| formula | space group | case | theory | remark | result | experiment |
|---|---|---|---|---|---|---|
| AsNbP3W | Cm, No. 8 | biaxial ε∥ = -1.2%, (001) plane | r2SCAN | - | calculated band gap 0.00 eV | - |
| AgCu2Sb | F-43m | at 6 GPa | LDA | - | cell volume per atom 14.9 Å³/atom | - |
| Co4Fe3 | R-3m, No. 166 | under uniaxial strain of +1.6% in the [11-20] direction | optB88-vdW | - | DOS near EF (about ±0.2 eV) 1.583 states/eV per atom | - |
| CrNa2O7V2 | P-42_1m, No. 113 | - | PBE+U | - | formation energy per atom -2.27 eV per atom | - |
| Mn2Ta Laves phase | - | biaxial ε∥ = -1.6%, (0001) plane | WC | - | DOS near EF (about ±0.4 eV) 1.369 states/eV per atom | - |
| ordered SrHf0.5Ti0.5O3 | I4/m, No. 87 | +3.6% biaxial (001) strain at constant perpendicular cell length | PBEsol | - | average in-plane stress (tensile positive) 11.71 GPa | - |
| RbK5Cl6 | C2/m | +1.5% biaxial strain in the (100) plane | PBEsol | - | cell parameter a 7.618 angstrom; lattice parameter b 13.56 angstrom; c 7.830 angstrom; crystal density 2.157 g/cc; avg. NN distance rNN 3.125 angstrom; shortest center-to-vertex distance in the Cl coordination polyhedron 3.100 angstrom | - |
| C2NbSi | R3m, No. 160 | under uniaxial strain of +1.5% in the [1-100] direction, other dimensions fixed | PBEsol | - | avg. NN distance rNN 1.963 angstrom; shortest center-to-vertex distance in the Nb coordination polyhedron 2.045 angstrom; maximum first-shell bond length around niobium 2.161 angstrom | - |
| CoMoSi2 | P4/mmm, No. 123 | - | PBE | - | crystal density 7.011 g/cc; avg. NN distance rNN 2.500 angstrom; cell parameter a 2.943 angstrom; c 5.771 angstrom; average nearest-neighbor distance at the 14-coordinate Mo site 2.740 angstrom | - |
| ordered Hf0.125Zr0.875N | I4/mmm, No. 139 | - | PBE | - | cell volume per atom 12.1 Å³/atom | - |
| AlIInP | P4mm, No. 99 | - | LDA | - | cell volume per atom 25.9 Å³/atom | - |
| ordered Mg0.125Cd0.125Zn0.75S | P-42m, No. 111 | - | PBE | - | directional harmonic mean hole mass ⟨1/mh*⟩⁻¹ 0.405 m_e; Voigt–Reuss–Hill shear modulus 28.23 GPa; VRH Young's modulus 74.09 GPa; elastic constant C11 89.50 GPa; elastic constant C12 54.15 GPa | - |
| In2AlTe2S2 | P3m1 | at 4.5 GPa | PBE+D3(BJ) | - | density of states at the Fermi energy 0.469 states/eV per atom | - |
| SrAl2ZrO6 | P4/mmm | - | MACE-MPA-0+D3(BJ) (machine-learned potential) | - | bulk elastic modulus 195 GPa | - |
| Hg2O | Pn-3m, No. 224 | - | PET-MAD-S 1.6 (machine-learned potential) | - | cell volume per atom 22.5 Å³/atom | - |
| CN3Nb2Ta2 | P3m1, No. 156 | - | PBEsol | - | DOS near EF (about ±0.2 eV) 0.261 states/eV per atom | - |
| Li4ZrCO6 | C2 | at 16 GPa | HSE06 | - | calculated band gap 6.13 eV | - |
| ordered AlAs0.75Sb0.25 | R3m, No. 160 | under 4 GPa | GFN1-xTB (tight binding) | - | lowest optical phonon frequency at Γ (imaginary shown as negative) -40.94 cm⁻¹ | - |
| Zr3Si5Ge8 | Pmm2 | - | PET-MAD-S 1.6 (machine-learned potential) | - | lowest optical phonon frequency at Γ (imaginary shown as negative) -64.50 cm⁻¹ | - |
| CTa | P-6m2, No. 187 | in the MoC lattice | LDA | without LO-TO splitting | highest optical phonon frequency at Γ 662 cm⁻¹ | - |
| Cl6TeTl2 | Fm-3m, No. 225 | biaxial ε∥ = +1.5%, (001) plane | SevenNet-0 (machine-learned potential) | - | cell volume per atom 31.5 Å³/atom | unstrained Cl6TeTl2 (Fm-3m): volume 28.68 Å³/atom (diffraction) |
| SnGe2S3 | P3m1 | - | PBEsol | - | formation energy per atom -0.34 eV per atom | - |
| α-quartz SiO2 | P3221 | - | PBE+D3 | - | calculated band gap 6.03 eV | band gap 9.0 eV (quartz, approximate) |
| ordered InP0.2As0.8 | I-4, No. 82 | biaxial ε∥ = -2%, (001) plane | GFN1-xTB (tight binding) | - | lowest optical phonon frequency at Γ (imaginary shown as negative) 37.13 cm⁻¹ | - |